{"compound": "C12H13CdNO6S2", "space_group": "P21, no. 4", "method": "r2SCAN+rVV10", "volume [Å³/atom]": 10}
{"compound": "Zn2CoF6", "space_group": "C2/c, no. 15", "method": "r2SCAN+U", "volume [Å³/atom]": 12}
{"compound": "K2Li2PaSe4", "space_group": "C2/m, no. 12", "method": "r2SCAN+rVV10", "volume [Å³/atom]": 26}
{"compound": "CsCu2AtCl2", "space_group": "P21/m", "method": "r2SCAN+rVV10", "volume [Å³/atom]": 28}
{"compound": "CsReF6", "space_group": "R-3, no. 148", "method": "r²SCAN", "volume [Å³/atom]": 18, "experimental value": "volume = 18.11 Å³/atom (diffraction)"}
{"compound": "Ac6UO12", "space_group": "R-3, no. 148", "method": "r²SCAN", "volume [Å³/atom]": 18}
{"compound": "BaLaAu", "space_group": "Cmcm, no. 63", "method": "r²SCAN", "volume [Å³/atom]": 35}
{"compound": "La12Ni5Bi", "space_group": "Immm", "method": "r²SCAN", "volume [Å³/atom]": 29}